First-principles data

DFT-LDA run on Mg-Sc-Rh-Pd compound MgScRhPd, (110)-oriented film, ~11 Å thick, outermost Mg replaced by Cd finished: vacuum work function = 4.4 eV
HSE06 hybrid DFT run on Ba-Au-Ag compound Ba3AuAg3, (100)-oriented film, ≈11-Å-thick layer with the outermost Ag substituted by Cu, indices in the ordered crystal's lattice basis finished: vacuum work function = 2.4 eV
DFT (PBEsol) run on TiCrAs (P-62m), (10-10) surface, 17.0 Å film finished: vacuum work function = 4.2 eV
HSE06 hybrid DFT run on NbPtSi (Pnma), (110) surface, 8.2 Å film finished: vacuum work function = 4.4 eV
DFT-LDA run on nickel cobalt germanide NiCo2Ge2 (#187), (11-20)-oriented surface, 7.7 Å thick (remark: not the ground state) finished: vacuum work function = 5.1 eV
r2SCAN meta-GGA run on Fe-Al compound Fe3Al2 (#43), (010)-oriented surface, 12.3 Å thick (remark: doubtful: the cells may differ in a second way, such as a distortion that only some of them made, so their differences needn't come from the stated change) finished: vacuum work function = 4.4 eV
DFT-LDA run on Ni-Ag-Cu-Al compound NiAgCu2Al6 (#156), (11-20)-oriented surface, 4.1 Å thick finished: vacuum work function = 4.4 eV
HSE06 hybrid DFT run on scandium rhodium selenide Sc7Rh2Se2, (010)-oriented film, ≈14-Å-thick layer with the outermost Rh substituted by Ru, indices in the ordered crystal's lattice basis (remark: doubtful: this k-mesh is coarse for a metal) finished: vacuum work function = 3.8 eV
r²SCAN+rVV10 run on Hf4SbAs2P (P-6m2), (11-20) surface, 3.8 Å film finished: vacuum work function = 4.6 eV
r2SCAN meta-GGA run on Pt-Au-Ag compound Pt2AuAg8 (#12), (100)-oriented surface, 21.0 Å thick finished: vacuum work function = 4.9 eV
r2SCAN meta-GGA run on iridium silicide IrSi (#14), (010)-oriented surface, 15.9 Å thick finished: vacuum work function = 4.7 eV [measured: IrSi (Pnma): work function 5.08 eV (photoemission in UHV)]
rMS-RPBEl run on hafnium platinum telluride Hf6PtTe2 (#189), (10-10)-oriented surface, 13.2 Å thick finished: vacuum work function = 3.7 eV